Calculated properties

SnGe (C2/m), +0.75% biaxial strain in the (001) plane by GFN1-xTB (tight binding) → average volume per atom 20.0 Å^3/atom
rhombohedral HfZr3O8 (R-3m) by PBEsol → average volume per atom 10.8 Å^3/atom
ZrNbCSi (R3m) by vdW-DF-cx (remark: doubtful: it includes the strain energy of another functional's geometry) → ΔHf -0.65 eV per atom
orthorhombic SnGeO4 (Pmn21) by LDA → electron effective mass 0.20 m_e
trigonal YIn2ScN4 (P3m1), +1.5% biaxial strain in the (11-20) plane by r2SCAN → calculated smallest direct gap 1.129 eV
zinc-blende ZnS, +0.5% biaxial strain in the (111) plane by r2SCAN → energy relative to the unstrained structure 0.411 meV per atom, average in-plane stress (tensile positive) 0.782 GPa
monoclinic AlCu2Ni (P2/m) by PET-OMat-S (machine-learned potential) → average volume per atom 12.0 Å^3/atom
tetragonal AlInO3 (I4/mcm) by MACE-MPA-0 (machine-learned potential) → softest optical mode frequency at q = 0 (negative if unstable) -274.3 cm^-1
tetragonal Mo2BaAs2 (I4/mmm) by SevenNet-l3i5 (machine-learned potential) (remark: without LO-TO splitting) → highest Γ-point phonon frequency 229 cm^-1
trigonal GaIn3TeSe3 (P3m1), -2.4% biaxial strain in the (0001) plane by PBE+D3(BJ) → average volume per atom 28.4 Å^3/atom
hexagonal BSb (boron antimonide) (P63/mmc) by rev-vdW-DF2 → density 4.748 g/cm³, average nearest-neighbour interatomic distance 2.151 angstrom, lattice parameter along the a axis 3.726 angstrom, average nearest-neighbor distance at the 3-coordinate Sb site 2.151 angstrom
SnSiO4 (I-4), +1% biaxial strain in the (110) plane, other dimensions held by PBE+D3(BJ) (remark: doubtful) → mh* (harmonic average over directions) 4.747 m_e
monoclinic Cr2F5 (chromium(II,III) fluoride) (C2/c) by PBEsol → max. atomic spin moment ms 3.642 μB [experimental value: ordered moment = 3.59 μB (for Cr, 2 K, neutron powder diffraction)]
altaite (lead telluride), at 1.5 GPa by PET-OMAD-S (machine-learned potential) → average volume per atom 32.4 Å^3/atom [experimental value: PbTe (Fm-3m) at ambient pressure: volume = 33.61 Å³/atom (298 K, diffraction)]
hexagonal NbTi9 (P-6m2), at 10 GPa by r2SCAN → lattice parameter along the a axis 2.856 angstrom, length of lattice vector c 22.94 angstrom, density 5.365 g/cm³, average nearest-neighbour interatomic distance 2.801 angstrom, minimum first-shell distance around Nb 2.856 angstrom, largest Nb–ligand distance in the first coordination shell 2.913 angstrom
monoclinic Ni2Co2GeSi3 (Pm) by GFN1-xTB (tight binding) → softest optical mode frequency at q = 0 (negative if unstable) 103.5 cm^-1
hexagonal BAs (boron arsenide) (P63/mmc), -1% biaxial strain in the (0001) plane by rev-vdW-DF2 → energy relative to the unstrained structure 5.178 meV per atom, average in-plane stress (tensile positive) -4.626 GPa
tetragonal FeYF6 (P42/m) by PBE+U → average volume per atom 12.6 Å^3/atom
CaSrTi2O6 (P4/mmm), at 1.5 GPa by r2SCAN → calculated electronic band gap 2.31 eV
monoclinic SnLa2SrO6 (P21/c) by HSE06@PBE → calculated smallest direct gap 3.464 eV
tetragonal Pb2ZrTiO6 (PZT 50/50) (P4/mmm) by PBEsol → average volume per atom 13.1 Å^3/atom
cubic LaBi (lanthanum bismuthide) (Fm-3m), on the lattice of LaSb by PBE → isotropic Poisson ratio (VRH) 0.289, isotropic aggregate VP 3.434 km s⁻¹, shear sound speed (polycrystalline) 1.869 km s⁻¹, Debye temperature from elastic constants 189.7 K [experimental value: unstrained LaBi (NaCl type, Fm-3m): Debye temperature = 179 K (calorimetric, extrapolated to 0 K)]
hexagonal CuNi (P-6m2) by PET-OMat-S (machine-learned potential) → average volume per atom 11.2 Å^3/atom
tetragonal Nb2SrBaO6 (P4/mmm) by MACE-MPA-0 (machine-learned potential) → GH 71.76 GPa, Young's modulus (Voigt–Reuss–Hill average) 187.7 GPa, elastic stiffness coefficient c11 255.3 GPa, elastic stiffness coefficient c12 142.6 GPa, elastic stiffness coefficient c13 88.62 GPa, elastic stiffness coefficient c33 312.7 GPa